Calculated properties

[DFT (LDA)] Mg1 Pt1 Si1 (F-43m): C44 = 28.80 GPa, isotropic Poisson ratio (VRH) = 0.386, v_L (polycrystal) = 4.541 km/s, aggregate shear-wave velocity V_S = 1.960 km/s, Debye temperature (elastic) = 256.3 K
[MACE-MPA-0 (machine-learned potential)] V2Al (I4/mmm): C44 = 99.38 GPa, isotropic Poisson ratio (VRH) = 0.287, v_L (polycrystal) = 6.831 km/s, aggregate shear-wave velocity V_S = 3.731 km/s, Debye temperature (elastic) = 513.1 K
[DFT-PBEsol] ZrPd2In (Fm-3m): C44 = 66.94 GPa, isotropic Poisson ratio (VRH) = 0.388, v_L (polycrystal) = 4.569 km/s, aggregate shear-wave velocity V_S = 1.954 km/s, Debye temperature (elastic) = 253.6 K [experimental value: Debye temperature = 236 K (Heusler, ceramic, calorimetric, specific heat)]
[PET-OMAD-S (machine-learned potential)] Ir1 Mo1 Pt1 (I4mm): C44 = 145.8 GPa, isotropic Poisson ratio (VRH) = 0.298, v_L (polycrystal) = 5.067 km/s, aggregate shear-wave velocity V_S = 2.720 km/s, Debye temperature (elastic) = 369.3 K
[PET-OMat-S (machine-learned potential)] MoNiAu2 (P4mm): C44 = 34.60 GPa, isotropic Poisson ratio (VRH) = 0.390, v_L (polycrystal) = 3.848 km/s, aggregate shear-wave velocity V_S = 1.636 km/s, Debye temperature (elastic) = 221.0 K
[PET-OMat-S (machine-learned potential)] Ba1 C2 Co2 (I4/mmm): C44 = 52.88 GPa, isotropic Poisson ratio (VRH) = 0.219, v_L (polycrystal) = 5.755 km/s, aggregate shear-wave velocity V_S = 3.452 km/s, Debye temperature (elastic) = 475.2 K
[MACE-MPA-0 (machine-learned potential)] Ti3AuN2 (P63/mmc): C44 = 51.41 GPa, isotropic Poisson ratio (VRH) = 0.319, v_L (polycrystal) = 5.710 km/s, aggregate shear-wave velocity V_S = 2.947 km/s, Debye temperature (elastic) = 425.7 K
[PET-OMat-S (machine-learned potential)] Ni7PdSi4 (I-42m): C44 = 60.13 GPa, isotropic Poisson ratio (VRH) = 0.374, v_L (polycrystal) = 5.685 km/s, aggregate shear-wave velocity V_S = 2.547 km/s, Debye temperature (elastic) = 365.1 K
[PET-MAD-S 1.6 (machine-learned potential)] N2 S1 Sn1 Y4 (P-6m2): C44 = 76.37 GPa, isotropic Poisson ratio (VRH) = 0.223, v_L (polycrystal) = 5.801 km/s, aggregate shear-wave velocity V_S = 3.465 km/s, Debye temperature (elastic) = 425.7 K
[rigid-ion Morse (force field)] calcium zirconate (R3c): C44 = 111.9 GPa, isotropic Poisson ratio (VRH) = 0.295, v_L (polycrystal) = 8.202 km/s, aggregate shear-wave velocity V_S = 4.424 km/s, Debye temperature (elastic) = 620.7 K
[PET-OMAD-S (machine-learned potential)] Al3P2As (P3m1): C44 = 34.99 GPa, isotropic Poisson ratio (VRH) = 0.280, estimated Vickers hardness (empirical correlation) = 6.054 GPa, v_L (polycrystal) = 6.803 km/s, aggregate shear-wave velocity V_S = 3.759 km/s, Debye temperature (elastic) = 450.2 K
[MACE-MPA-0 (machine-learned potential)] Gd1 O1 Sn1 (P4/nmm): C44 = 18.21 GPa, isotropic Poisson ratio (VRH) = 0.324, v_L (polycrystal) = 3.865 km/s, aggregate shear-wave velocity V_S = 1.972 km/s, Debye temperature (elastic) = 236.9 K